First-principles data

Ge2NiPtZr2 (space group P-4m2, no. 115) was studied in SevenNet-l3i5+D3(BJ) (machine-learned potential), where its G_Hill equals 41.65 GPa, its Hill-averaged Young's modulus equals 114.5 GPa, its elastic constant C11 equals 203.7 GPa, its elastic constant C12 equals 110.2 GPa, its elastic constant C13 equals 130.7 GPa and its elastic constant C33 equals 215.9 GPa.

Within HSE06@PBE, BAlN2 (space group Cm) is found to have a computed Eg^dir of 5.920 eV.

C3Si (space group P-4m2, no. 115) (biaxially strained by +1.5% in the (001) plane) was studied in DFT-PBEsol (remark: without LO-TO splitting), where its highest-frequency Γ mode without LO–TO splitting equals 1036 cm^-1.

GaAlO3 (space group R3c) (+2.4% biaxial strain in the (0001) plane, other dimensions held) was studied in DFT-PBEsol, where its elastic strain energy equals 17.77 meV/atom and its half-trace of the in-plane stress tensor (compression negative) equals 12.82 GPa.

Within DFT-PBEsol, Ag2ZnSnS4 (space group I-42m) (+0.8% biaxial strain in the (100) plane) is found to have a mean atomic volume of 22 Å³ per atom.

CdCl2 (space group P-4m2, no. 115) was studied in DFT-PBE, where its computed energy band gap equals 2.9 eV. As measured, CdCl2 (phase not stated) has a band gap of 6.7 eV (35 K, approximate, onset of interband transition above exciton peak, reflectance).

Within DFT-PBE, BaAl4 (space group I4/mmm) is found to have an average DOS within approximately ±0.2 eV of the Fermi level of 0.265 states/eV per atom.

Within DFT-PBE, CaSnSr (space group Pnma, no. 62) is found to have a mean atomic volume of 35 Å³ per atom. In the lab, it shows a volume of 35.12 Å³/atom (diffraction).